DFT results

HfZrO4 (P-4m2), -1.5% biaxial strain in the (001) plane / HSE06@PBE / theoretical E_gap 6.40 eV
Cd2Zn2PbGeO8 (Pmm2) / PBE+D3 (remark: doubtful: the gap is so narrow that the bands may be crossed or inverted) / theoretical E_gap 0.06 eV
VNbO5 (Cm, monoclinic), biaxial ε∥ = +1.5%, (001) plane / LAK / theoretical E_gap 2.07 eV
P-AuBr, biaxial ε∥ = +0.8%, (001) plane / DFT-LDA / theoretical E_gap 1.39 eV
Al5Mg2 (I4/mmm, tetragonal), ε_[110] = -2.4%, uniaxial / WC / theoretical E_gap 0.00 eV
CuAgIn5Sn (P4mm) / LAK / theoretical E_gap 0.00 eV
Ag2Bi2Se3S (Imm2) / GGA-PBE (remark: doubtful: the gap is so narrow that the bands may be crossed or inverted) / theoretical E_gap 0.11 eV
Bi2Mg2Cd (P-3m1, trigonal) / HSE03 / theoretical E_gap 0.00 eV
TlSr2AsCl2 (P-6m2) / GGA-PBE / theoretical E_gap 0.00 eV
In3PdNi2 (Cmmm, orthorhombic), P = 6 GPa / r2SCAN meta-GGA / theoretical E_gap 0.00 eV
In2BPSb2 (Imm2, orthorhombic) / GGA-PBEsol / theoretical E_gap 0.00 eV
GeSi2O6 (C222, orthorhombic), ε_[001] = +1.6%, uniaxial / PBE+D3(BJ) / theoretical E_gap 4.50 eV
ZnCl2 (C2/m, monoclinic) / r2SCAN0 / theoretical E_gap 6.87 eV
La2NAs (P3m1, trigonal) / r2SCAN meta-GGA / theoretical E_gap 1.14 eV
Ga3As2Sb (Pm, monoclinic), in the unit cell of Al3As2Sb / r2SCAN0 (remark: doubtful: the step to a band edge, which was taken from another method's bands, may not hold here) / theoretical E_gap 0.00 eV
zinc-blende ZnS (F-43m), +1% biaxial strain in the (111) plane / HSE06@PBE / theoretical E_gap 3.28 eV; vs measured: unstrained ZnS (β, zincblende, F-43m): band gap 3.84 eV
NaF (P63/mmc, hexagonal) / HSE06@PBE / theoretical E_gap 7.77 eV; vs measured: NaF (NaCl structure, Fm-3m): band gap 11.6 eV
CeZr (R-3m), +1% biaxial strain in the (0001) plane / RPBE / theoretical E_gap 0.00 eV
wurtzite InP (P63mc), +2% biaxial strain in the (0001) plane, other dimensions held / GW (G0W0@PBE) / theoretical E_gap 1.14 eV; vs measured: InP (P63mc): band gap 1.42 eV (nanostructure, 300 K, photoluminescence)
WMoSe4, sheet, -2.4% biaxial strain in its plane / HSE06@PBE (remark: doubtful: the step to a band edge, which was taken from another method's bands, may not hold here) / theoretical E_gap 1.98 eV
Sr2SeSO6 (Pm) / r2SCANh / theoretical E_gap 5.01 eV
CdI2-type MgBr2 (P-3m1), -0.5% biaxial strain in the (0001) plane / GW (G0W0@PBE) / theoretical E_gap 6.51 eV; vs measured: unstrained MgBr2 (P-3m1): band gap 8.2 eV
MnNiLa2S6 (Fm-3m, cubic), P = 5 GPa / GGA-PBE / theoretical E_gap 0.00 eV
ScCu2GaO4 (C2/m) / mBJ / theoretical E_gap 1.75 eV